DFT results

1. BiAlMg$_6$ in Amm2: DFT-r2SCAN reflectivity (450 nm) 83 %, reflectivity (550 nm) 83 %, reflectivity (633 nm) 82 %, reflectivity (650 nm) 82 %
2. L10 AuCu in P4/mmm: DFT-r2SCAN ε$_1$ at 633 nm -9.8, optical dielectric constant (imaginary part, 633 nm) 7.6
3. SnZr$_3$O$_4$F$_6$ in Fm-3m: DFT-r2SCAN valence-band separation E$_{v1}$ − E$_{v2}$ 2.14 eV
4. C$_4$H$_{10}$Cl$_2$FeN$_2$ in C2/c: r2SCAN+rVV10 calculated energy gap 0.97 eV
5. Rb2PuZrTe4 in P2/m: r2SCAN+rVV10 Fermi-level DOS including spin-orbit effects 0.52 per eV per atom
6. Pd$_3$LaB in P4mm: DFT-r2SCAN formation energy per atom -0.69 eV per atom
7. CsCrP2Se2S5 in C2: r2SCAN+rVV10 formation energy per atom -0.69 eV per atom
8. Mg4In3Sn2 in P-1: DFT-r2SCAN volume 23.5 Å^3/atom
9. GaRb$_2$Te$_3$O$_{12}$ in R-3m: DFT-r2SCAN NN Te–O separation 1.87 Å, NN Ga–O separation 1.96 Å, NN Rb–O separation 3.02 Å
10. Ti$_3$ZrHf$_2$N$_6$ in C2/m: DFT-r2SCAN spectral width of the indefinite-permittivity range 0.00 eV, ⟨ε$_2$^inter⟩ (800–2500 nm) 18
11. Sc4Co3Au in P4/mmm: DFT-r2SCAN ε$_1$ at 633 nm 4.8, optical dielectric constant (imaginary part, 633 nm) 13
12. Al$_2$Y$_5$As in I4/mcm: DFT-r2SCAN absorption cross section per particle volume (C$_{abs}$/V) for a small sphere immersed in water, 400 to 700 nm 20 μm²/μm³, absorption cross section per particle volume (C$_{abs}$/V) for a small sphere immersed in water, 700 to 1350 nm 5.3 μm²/μm³
13. Ga$_4$Cu$_3$Sc$_2$ in Cmce: DFT-r2SCAN bare Drude plasma energy 3.81 eV, minimum unscreened plasma energy over polarizations 3.37 eV, lowest plasmon frequency 14.48 eV, localised surface plasmon Q factor (−ε$_1$/ε$_2$) for 633 nm light 0.50, solar absorptivity of the opaque material 37 %, daylight transmission at 10 nm thickness 31 %
14. YMnAl3 in Pnma: DFT-r2SCAN calculated energy gap 0.00 eV
15. Zr$_3$BaO$_4$F$_6$ in Fm-3m: DFT-r2SCAN electron effective mass 5.60 m0
16. Hg$_3$Te$_2$I$_2$ in C2/c: r2SCAN+rVV10 energy above hull (E$_{hull}$) 0.0 meV atom⁻¹, energy of cohesion 1.74 eV per atom, volumetric mass density 7.47 g/cc, formation enthalpy with spin-orbit coupling -0.289 eV per atom; vs measured: density 7.508 g/cm³ (monoclinic, calculated from X-ray cell)
17. AlPd$_2$Ti$_3$ in Cmmm: DFT-r2SCAN ρλ figure of merit along the worst transport axis 15.5 ×10⁻¹⁶ Ω m²
18. CuPd$_5$Y$_6$ in Cmmm: DFT-r2SCAN ρλ figure of merit along the worst transport axis 11.5 ×10⁻¹⁶ Ω m²
19. Tl$_5$Ce$_3$ in Cmcm: DFT-r2SCAN mean Bader charge on cerium atoms 1.37 e, mean Bader charge on thallium atoms -0.82 e
20. Th$_2$NaCs$_3$Te$_6$ in C2/m: r2SCAN+rVV10 calculated energy gap 1.43 eV
21. strontium diazenide in C2/c: DFT-r2SCAN K$_0$ 67 GPa; vs measured: SrN2 (I4/mmm): bulk modulus 78 GPa (298 K, synchrotron powder XRD in a diamond-anvil cell)
22. strontium fluoride in Pnma: DFT-r2SCAN electron effective mass 0.50 m0
23. Ni$_2$MgTeO$_6$ in P2$_1$/c: r2SCAN+U formation energy per atom -1.59 eV per atom
24. Hf$_4$BN$_2$ in Cmcm: DFT-r2SCAN K$_0$ 219 GPa
25. In$_2$IrBa$_6$ in P2$_1$/c: DFT-r2SCAN volume magnetization μ$_{0M}$ 0.082 T, Fermi-level spin polarization -82 %
26. AlPt$_3$Mn in C2/c: DFT-r2SCAN density of states at the Fermi energy 0.33 per eV per atom
27. IrLaCaGe$_2$ in C2/m: DFT-r2SCAN volume 22.8 Å^3/atom
28. Mo$_3$Ba$_2$As$_3$ in P-6m2: DFT-r2SCAN imaginary part of the interband dielectric function at 0.5 eV 8.7, imaginary part of the interband dielectric function at 0.75 eV 5.6, imaginary part of the interband dielectric function at 1 eV 6.7, imaginary part of the interband dielectric function at 1.25 eV 7.2, imaginary part of the interband dielectric function at 1.5 eV 8.6, imaginary part of the interband dielectric function at 2 eV 13
29. In$_2$Ag$_5$Mg in I4/mmm: DFT-r2SCAN partial DOS of Ag 4d states at E$_F$ per eV and Ag atom 0.042, partial DOS of In 5s states at E$_F$ per eV and In atom 0.11, partial DOS of In 5p states at E$_F$ per eV and In atom 0.46
30. SrGa2Se4 in Cccm: r2SCAN+rVV10 average QTAIM atomic volume of Sr 20.0 Å³, average QTAIM atomic volume of Ga 13.7 Å³, average QTAIM atomic volume of Se 34.0 Å³
31. K5VO4F2 in Amm2: DFT-r2SCAN valence-band separation E$_{v1}$ − E$_{v2}$ 0.00 eV
32. Ba3Pb2Cl10 in R-3m: DFT-HSE06 calculated min. direct gap 5.07 eV, calculated energy gap including spin-orbit interaction 3.99 eV, calculated direct band gap with SOC 4.15 eV